Computed values

Formula, Space group, System, experimental value, Functional, Remark, Result
KNaH4N2, Pm, at 3 GPa, -, LDA, -, calculated E_gap 2.3 eV
Ti₅VO₁₀, #38, +3% biaxial strain in the (001) plane, -, CHGNet 0.3.0 (machine-learned potential), -, volume 12 Å3/atom
LuAgSe₂, #19, "+2.4% uniaxial strain along [100], other dimensions held", -, HSE06@PBE, -, calculated min. direct gap 2.219 eV
Bi₃InTe₆, -, ultrathin sheet, -, GGA-PBEsol, doubtful, conduction band minimum below the vacuum level 4.9 eV
monoclinic MnSb₂S₄, -, "+1.5% biaxial strain in the (001) plane, other dimensions held", "unstrained MnSb2S4 (phase not stated): band gap 1.0 eV (600 to 750 K, thermal gap, electrical conductivity)", HSEsol, -, calculated E_gap 1.6 eV
Ge₃Si₅C₄, #156, -, -, GGA-PBEsol, -, volume 14 Å3/atom
cubic caesium tin iodide, -, -, "CsSnI3 (Pnma): volume 43.59 Å³/atom (300 K, diffraction)", GGA-PBE, -, volume 51 Å3/atom
BaSrZr₂O₆, #123, -, -, GGA-PBE, -, effective mass of electrons 0.47 m₀
WTiSe₂Te₂, #156, -, -, r²SCAN+D3(BJ), -, mean density of states in a window of roughly ±0.2 eV centred on E_F 0.211 states/eV per atom
HfPt2Se6, P-3m1, -, -, GGA-PBE, -, mean density of states in a window of roughly ±0.2 eV centred on E_F 0.117 states/eV per atom
GeSSe, #7, -, -, LDA, doubtful: it includes the strain energy of another functional's geometry, configurational energy (I212121 ordering taken as zero) 2.122 meV/atom
SnNbMoSe₆, #156, -, -, SCAN, -, mean density of states in a window of roughly ±0.2 eV centred on E_F 0.395 states/eV per atom